Computed values

At the HSE06 hybrid DFT level, rhombohedral BiCuO2 (R-3m, No. 166) shows a calculated energy band gap of 1.67 eV. According to r2SCAN meta-GGA, tetragonal Li4IrO4 (I4/m, No. 87) has an average volume per atom of 10.4 Å^3/atom. At the r2SCAN meta-GGA level, Y5Si2 (C2/c) shows a largest atomic magnetic moment of 0.20 μB, a magnetization of 0.00 T, a magnitude of the spin polarization at the Fermi level of 0.00 % and an energy by which FM order is favored over the best competing order of -7 meV per magnetic atom. At the r2SCAN+U level, monoclinic Cu4MnTiO6 (Cm, No. 8) shows a calculated minimum direct band gap of 1.23 eV. According to r2SCAN+U, monoclinic La2NiFeO6 (P21/c, No. 14) has a largest atomic magnetic moment of 3.73 μB, a magnetization of 0.59 T, a magnitude of the spin polarization at the Fermi level of 100 % and an energy by which FM order is favored over the best competing order of 12 meV per magnetic atom. According to r2SCAN meta-GGA, YMo5 (F-43m) has a magnetic moment of 0.00 μB per atom. According to r2SCAN meta-GGA, monoclinic Zr2TiN4 (C2/m, No. 12) has a calculated density of 5.97 g/cm³, an E_compound − E_competing phases of 61 meV/atom, an atomization energy per atom of 6.74 eV/atom and a total DOS at the Fermi energy of 0.04 per eV per atom. According to r2SCAN+rVV10, trigonal ScSiSe (P-3m1, No. 164) has a B0 of 43 GPa. According to r2SCAN+rVV10, orthorhombic La2BiS5 (Pbam, No. 55) has an average volume per atom of 23.3 Å^3/atom. At the HSE06 hybrid DFT level, pyrite-type germanium(IV) oxide shows a calculated minimum direct band gap of 3.19 eV, a calculated density of 6.77 g/cm³ and an E_compound − E_competing phases of 249 meV/atom. In the lab, GeO2 (rutile, P42/mnm) shows a band gap of 4.68 eV (10 K, optical absorption). In the lab, GeO2 (α) shows a density of 6.239 g/cm³. At the r2SCAN meta-GGA level, rhombohedral HfMn3Co3Ru (01-12) (R-3m, No. 166) shows a surface energy σ of 2.46 J/m2. At the GGA-PBEsol level, hexagonal Ti2Fe2GaC3 (P63/mmc, No. 194) shows a calculated density of 6.42 g/cm³, an E_compound − E_competing phases of -23 meV/atom and a total DOS at the Fermi energy of 0.46 per eV per atom. At the r2SCAN+rVV10 level, cubic AlNbMoO7 (P213, No. 198) (nonmagnetic calculation) shows a calculated minimum direct band gap of 3.96 eV. At the r2SCAN+U+rVV10 level, Fe18O25(OH)4 (C2) shows a calculated density of 4.77 g/cm³ and an E_compound − E_competing phases of 42 meV/atom. According to HSE06+D3, orthorhombic La2Co2S5 (Pnma, No. 62) has a largest atomic magnetic moment of 2.51 μB, a magnetization of 0.00 T and an energy by which FM order is favored over the best competing order of -32 meV per magnetic atom. At the r2SCAN+rVV10 level, tetragonal CsZr2F9 (I-42m, No. 121) shows a B0 of 20 GPa. At the r2SCAN meta-GGA level, orthorhombic TiMnGe2 (Pbam, No. 55) shows an enthalpy of formation of -0.40 eV/atom. According to r2SCAN+rVV10, without spin-orbit coupling, averaged at 300 K, over all directions, triclinic KP3I4 (P-1, No. 2) has a ⟨mh*⟩ of 1.75 m₀. According to r2SCAN meta-GGA, Ti6CuGa (F4132) has an average volume per atom of 15.7 Å^3/atom. At the HSE06 hybrid DFT level, monoclinic GeRuO4 (P21/c, No. 14) shows a calculated energy band gap of 2.35 eV. At the r2SCAN meta-GGA level, Al3C2N (Cm) shows a calculated density of 2.97 g/cm³, an E_compound − E_competing phases of 90 meV/atom and an atomization energy per atom of 5.71 eV/atom. According to r2SCAN+U, hexagonal MnFe3Rh4O12 (P-6m2, No. 187) has a B0 of 214 GPa. At the r2SCAN meta-GGA level, orthorhombic Na2NiAlO4 (Imma, No. 74) shows a calculated density of 4.31 g/cm³, an E_compound − E_competing phases of 67 meV/atom and an atomization energy per atom of 4.76 eV/atom. According to r2SCAN meta-GGA, hexagonal Cu2RuO6 (P63/mcm, No. 193) has a calculated density of 6.03 g/cm³, an E_compound − E_competing phases of 308 meV/atom, an atomization energy per atom of 3.91 eV/atom and a total DOS at the Fermi energy of 0.52 per eV per atom. According to r2SCAN meta-GGA, monoclinic ScHf2N (P2/m, No. 10) has a magnetic moment of 0.00 μB per atom. At the r2SCAN+rVV10 level, monoclinic Pd2SnRuTe6 (P2/m, No. 10) shows a calculated density of 8.07 g/cm³, an E_compound − E_competing phases of 27 meV/atom, an atomization energy per atom of 3.76 eV/atom and a total DOS at the Fermi energy of 0.32 per eV per atom. At the r2SCAN, Reuss's bound at 300 K level, chalcopyrite copper aluminium disulphide shows a Reuss bulk modulus KR at 300 K (r2SCAN) of 84.6 GPa. When it is measured, the bulk modulus is 99 GPa (chalcopyrite). At the r2SCAN meta-GGA level, monoclinic GaMoO2 (C2/m, No. 12) shows an enthalpy of formation of -1.62 eV/atom. According to r2SCAN meta-GGA, hexagonal Cd3BeCr8S16 (P63mc, No. 186) has an enthalpy of formation of -1.02 eV/atom. According to r2SCAN meta-GGA, rhombohedral Fe8Al (R-3, No. 148) has a largest atomic magnetic moment of 2.76 μB, a magnetization of 2.20 T, a magnitude of the spin polarization at the Fermi level of 34 % and an energy by which FM order is favored over the best competing order of 253 meV per magnetic atom. According to r2SCAN+rVV10, Ac2MgAgSbAs2 (R3m) has a calculated density of 7.04 g/cm³, an E_compound − E_competing phases of 24 meV/atom and an atomization energy per atom of 4.22 eV/atom. According to r2SCAN meta-GGA, fluorite-type yttrium(II) hydride has a H2 release energy of 2.40 eV per molecule and a relative mass loss Δm/m0 for the first H2 release step of 2.22 %.